{"formula": "Ni-Au-Sn compound NiAuSn2", "sg": "No. 11", "xc": "HSE", "volume [Å³ per atom]": 18.9}
{"formula": "Hg8Ge (mercury germanide)", "sg": "No. 139", "xc": "GGA-PBEsol", "volume [Å³ per atom]": 22.8}
{"formula": "V3Se (vanadium selenide)", "sg": "No. 121", "xc": "PET-OMAD-S (machine-learned potential)", "volume [Å³ per atom]": 13.4}
{"formula": "ScMnGe", "sg": "I4/mmm", "xc": "HISS", "volume [Å³ per atom]": 18.8}
{"formula": "Ru3Co2Al5", "sg": "R-3m", "xc": "GGA-PBEsol", "volume [Å³ per atom]": 12.5}
{"formula": "BaAg2SnSSe3", "sg": "Cm", "xc": "r2SCAN-L", "volume [Å³ per atom]": 27.6}
{"formula": "Ag-Pt-Cu compound Ag4PtCu3", "sg": "No. 12", "xc": "GGA-PBEsol", "volume [Å³ per atom]": 14.6}
{"formula": "NpB2Si", "sg": "No. 166", "xc": "DFT-LDA", "volume [Å³ per atom]": 14.2}
{"formula": "Y2Sn3Si2 (yttrium tin silicide)", "sg": "No. 12", "xc": "mBEEF", "volume [Å³ per atom]": 23.2}
{"formula": "In2Sc3AlN6 (indium scandium aluminum nitride)", "sg": "No. 6", "xc": "r²SCAN", "volume [Å³ per atom]": 11.4}
{"formula": "NaCs2SbClF5", "sg": "No. 107", "xc": "GGA-PBEsol", "volume [Å³ per atom]": 20.8}
{"formula": "Sn2H2Cl4", "sg": "No. 14", "xc": "rVV10", "volume [Å³ per atom]": 24.5}
{"formula": "Zn3Mg3Se4Te2", "sg": "No. 156", "xc": "AM05", "volume [Å³ per atom]": 27.1}
{"formula": "ZnCoBa2O2S2", "sg": "No. 156", "case": "(0001) plane strained biaxially by +1.2%", "xc": "r²SCAN", "volume [Å³ per atom]": 21.4}
{"formula": "Li4SiGeS6", "sg": "No. 8", "case": "(001) plane strained biaxially by -1.5%", "xc": "SOGGA", "volume [Å³ per atom]": 18.8}
{"formula": "Mn2IrRh2PtAl2", "sg": "I-4", "xc": "r2SCAN+rVV10", "volume [Å³ per atom]": 13.7}
{"formula": "ordered AlP0.5As0.5", "sg": "No. 115", "xc": "HSE", "volume [Å³ per atom]": 21.6}
{"formula": "TlNO2", "sg": "No. 152", "case": "(0001) plane strained biaxially by -2.4%", "xc": "SG4", "volume [Å³ per atom]": 15.9}
{"formula": "TaY2N3O", "sg": "No. 71", "case": "at 5 gigapascals", "xc": "GGA-PBEsol", "volume [Å³ per atom]": 13.1}
{"formula": "SC16 GaAs", "sg": "Pa-3", "case": "+2.4% biaxial strain in the (001) plane", "xc": "r2SCANh", "volume [Å³ per atom]": 21.7, "lab value": "unstrained GaAs (F-43m): volume 22.59 Å³/atom (diffraction)"}
{"formula": "C16H11N3", "sg": "P-1", "case": "at 3 GPa", "xc": "rVV10", "volume [Å³ per atom]": 8.3, "lab value": "C16H11N3 (P-1) at ambient pressure: volume 9.89 Å³/atom (293 K, diffraction)"}
{"formula": "Mg3TaO4 (magnesium tantalum oxide)", "sg": "No. 65", "xc": "MACE-MPA-0 (machine-learned potential)", "volume [Å³ per atom]": 10.1}
{"formula": "YBa2Au3O6", "sg": "P4/mmm", "xc": "GGA-PBEsol", "volume [Å³ per atom]": 17.2}
{"formula": "ScSiSe3", "sg": "No. 148", "xc": "rev-vdW-DF2", "volume [Å³ per atom]": 24.3}